Simulation summary

At the MACE-MPA-0 (machine-learned potential) level, Bi₃FeO (Pm3̄m, cubic) (on the lattice of Bi3GaO) (remark: without LO-TO splitting) shows a top zone-centre optical mode of 173 cm^-1.
At the PBEsol level, Ni4GeSi (P4/mmm) (remark: without LO-TO splitting) shows a top zone-centre optical mode of 427 cm^-1.
At the r2SCAN level, Mg₃Sr (Fm3̄m, cubic) (remark: without LO-TO splitting) shows a top zone-centre optical mode of 206 cm^-1.
According to HSE06, PdCoO₂ delafossite (+2.4% biaxial strain in the (0001) plane) (remark: without LO-TO splitting) has a top zone-centre optical mode of 741 cm^-1. Experimentally, unstrained PdCoO2 (delafossite, R-3m) has a highest zone-centre phonon of 730 cm⁻¹ (single crystal).
At the MACE-MPA-0 (machine-learned potential) level, PbSnSSe (P2/m) (-1.6% biaxial strain in the (010) plane) (remark: without LO-TO splitting) shows a top zone-centre optical mode of 203 cm^-1.
At the PBEsol level, LaY₃Pd₄O₁₀ (Pm, monoclinic) (-2.4% biaxial strain in the (001) plane) (remark: without LO-TO splitting) shows a top zone-centre optical mode of 632 cm^-1.
According to r2SCAN, CoPt (P4/nmm, tetragonal) (remark: without LO-TO splitting) has a top zone-centre optical mode of 208 cm^-1.
According to PBEsol, Y₃HfO (Pm3̄m, cubic) (remark: without LO-TO splitting) has a top zone-centre optical mode of 339 cm^-1.
According to BEEF-vdW, NiN (F-43m) (remark: without LO-TO splitting) has a top zone-centre optical mode of 501 cm^-1.
At the r2SCAN level, B₃P₂Sb (P4̄m2, tetragonal) (remark: without LO-TO splitting) shows a top zone-centre optical mode of 760 cm^-1.
At the HSE06 level, NiBi2 (C2/m) (remark: without LO-TO splitting) shows a top zone-centre optical mode of 207 cm^-1.
At the SevenNet-l3i5 (machine-learned potential) level, BaPdZn2Si (I4mm) (+3% shear strain between [110] and [001]) (remark: without LO-TO splitting) shows a top zone-centre optical mode of 230 cm^-1.
At the PBEsol level, Mg2CdZn2O5 (R-3m) (+1.5% uniaxial strain along [1-100]) (remark: without LO-TO splitting) shows a top zone-centre optical mode of 595 cm^-1.
At the PBEsol level, As₂SiO₅ (Cmc2₁, orthorhombic) (remark: without LO-TO splitting) shows a top zone-centre optical mode of 1083 cm^-1.
At the PET-MAD-S 1.6 (machine-learned potential) level, Li₂GaF₅ (P4/mmm, tetragonal) (remark: without LO-TO splitting) shows a top zone-centre optical mode of 711 cm^-1.
According to HSE06, Ba2CrSbO6 (Fm-3m) (+1.5% biaxial strain in the (111) plane, other dimensions held) (remark: without LO-TO splitting) has a top zone-centre optical mode of 730 cm^-1.
At the PBEsol level, ScGaAl₂N₄ (Cmmm, orthorhombic) (remark: without LO-TO splitting) shows a top zone-centre optical mode of 734 cm^-1.
According to r2SCAN, SnGe₅Si₂ (Pmm2, orthorhombic) (remark: without LO-TO splitting) has a top zone-centre optical mode of 396 cm^-1.
According to PET-OMat-S (machine-learned potential), Sc2RuNi (Fm-3m) (remark: without LO-TO splitting) has a top zone-centre optical mode of 260 cm^-1.
According to HSE06, ScIr₂NiB (P4/mmm, tetragonal) (remark: without LO-TO splitting) has a top zone-centre optical mode of 646 cm^-1.
According to SevenNet-l3i5 (machine-learned potential), KBiF₄ (I4₁/amd, tetragonal) (remark: without LO-TO splitting) has a top zone-centre optical mode of 379 cm^-1.
At the MACE-MPA-0 (machine-learned potential) level, ReAlB₄ (P6/mmm, hexagonal) (remark: without LO-TO splitting) shows a top zone-centre optical mode of 873 cm^-1.
At the r2SCAN+rVV10 level, orthorhombic CuGeO₃ (Pmma, orthorhombic) (remark: not the ground state; without LO-TO splitting) shows a top zone-centre optical mode of 862 cm^-1. As measured, it has a highest zone-centre phonon of 880 cm⁻¹ (orthorhombic, powder, 300 K, FT-Raman spectroscopy).
At the PET-OMat-S (machine-learned potential) level, NiPd₃Co₄ (C222, orthorhombic) (remark: without LO-TO splitting) shows a top zone-centre optical mode of 249 cm^-1.
According to BEEF-vdW, LuGeNO₂ (Imma, orthorhombic) (remark: without LO-TO splitting) has a top zone-centre optical mode of 706 cm^-1.
According to PBEsol, BaSr₂Hf₃O₉ (P4/mmm, tetragonal) (remark: without LO-TO splitting) has a top zone-centre optical mode of 796 cm^-1.
According to r2SCAN, SrMg₂Sn₂ (I4/mmm, tetragonal) (+2.4% uniaxial strain along [110], other dimensions held) (remark: without LO-TO splitting) has a top zone-centre optical mode of 243 cm^-1.
At the EAM (force field) level, W₃Mo₃Pt₂ (P4̄m2, tetragonal) (remark: without LO-TO splitting) shows a top zone-centre optical mode of 181 cm^-1.
At the PBEsol level, InAl₃P₃Sb (Pmm2, orthorhombic) (+3% biaxial strain in the (001) plane, other dimensions held) (remark: without LO-TO splitting) shows a top zone-centre optical mode of 392 cm^-1.
According to HSE06, La₄ZrPb₃O₄ (I4mm, tetragonal) (remark: without LO-TO splitting) has a top zone-centre optical mode of 519 cm^-1.
At the MACE-MPA-0+D3(BJ) (machine-learned potential) level, As₄Se₃ (R3̄m, rhombohedral) (at 3 GPa) (remark: without LO-TO splitting) shows a top zone-centre optical mode of 247 cm^-1.
At the PBEsol level, BaAuSeF (P4/nmm) (remark: without LO-TO splitting) shows a top zone-centre optical mode of 255 cm^-1.